crystal, symmetry, system, method, remark, result, experiment
Li3Ba4H10, I4/mmm, -, r2SCAN+rVV10, -, calculated bandgap 0.00 eV, -
Er5Rh2O12, C2/m, -, HSE06, 4f levels left out, calculated bandgap 0.76 eV, -
open-framework silicon (Si24), -, -, r²SCAN, -, "phonon thermal conductivity κ_ph in the direction where it is highest, from the Boltzmann equation with r2SCAN at room temperature 93.03 W/m-K", -
ZnTiNb2O8, P2, -, r²SCAN, -, volume per atom 11.0 A^3/atom, -
LiTi4O8, F-43m, -, r²SCAN, -, calculated density 3.69 g cm⁻³; formation energy ΔE_cp relative to the most competing phases 64 meV atom⁻¹; cohesive energy (E_coh) 6.45 eV/atom; density of states at the Fermi level 0.28 per eV per atom, -
barium azide, P2_1/m, -, "r2SCAN with independent particles and HSE06's gap, at 589 nm", -, double refraction at 589 nm (if that is longer than the direct-gap wavelength) 0.566; sub-direct-gap refractive index n(589 nm) 1.90, -
Mg2HfN2, P-3m1, -, r2SCAN+rVV10, -, total magnetic moment per atom 0.00 Bohr magnetons per atom, -
Sn4S5, I4/m, (110) surface, r2SCAN+rVV10, -, valence band maximum below the vacuum level 4.98 eV, -
ZnC3O3N5H5, Cc, -, an optimally tuned hybrid with spin-orbit coupling, -, calculated bandgap 7.82 eV, -
YAG (Y3Al5O12), Ia-3d, -, r²SCAN, -, enthalpy of formation -3.58 eV/atom, "formation enthalpy = -7177 kJ/mol (298 K, calorimetry)"
Na2InAlTe4, I-42m, -, HSEsol, -, volume per atom 29.2 A^3/atom, -
Bi3B5O12, Pnma, -, HSE06+D3, -, calculated E_g^dir 5.00 eV; calculated band gap with SOC 4.37 eV; calculated density 6.28 g cm⁻³; formation energy ΔE_cp relative to the most competing phases 18 meV atom⁻¹, -